Calculated properties

- ErNiAl (#189): r²SCAN shear modulus 39 GPa, Young's modulus 103 GPa
- Sr2CuSi3 (#69): r²SCAN mean energy of a set of vacancies 2.07 eV
- CaSnGeO5 (#15): HSE06 computed least direct gap 4.54 eV, density 5.01 g/cm³, energy above competing phases -16 meV/atom
- MgNiSi2O6 (#15), neutral oxygen vacancy defect, O-rich chemical potentials: r²SCAN+U formation energy 5.90 eV
- ordered CuIn0.5Al0.5Se0.5S1.5 (#1), iron on the aluminum site: r²SCAN, against HSE06's band edges defect's acceptor level, above the valence-band top 1.30 eV, defect's deepest level, from the nearer band edge 0.57 eV
- Ta8Pd40Au16Si (#47), treated as non-magnetic: r²SCAN volume 15.9 Å³/atom
- Na24Er7LuBr48 (#2): r²SCAN+rVV10 shear modulus 11 GPa, Young's modulus 27 GPa
- Sc2TeO6 (#150): HSE06+D3 computed band gap 5.13 eV
- α-SrCN2 (Pnma): r²SCAN+rVV10 volume 16.4 Å³/atom; vs experiment: SrCN2 (R-3m): volume 17.12 Å³/atom (293 K, diffraction)
- BaRh2Ge4S6 (#61): r²SCAN shear modulus 49 GPa, Young's modulus 123 GPa
- Sc2GeTe4 (#12), neutral tellurium vacancy defect: r²SCAN change of the net moment by a vacancy 0.00 μB
- α-Zn3V2O8: derived from HSE06, and from the study of self-trapping (r²SCAN, with the carrier's self-interaction removed), with any spin-orbit correction computed band gap, with any spin-orbit shift, less the depth of the self-trapped electron's level 3.00 eV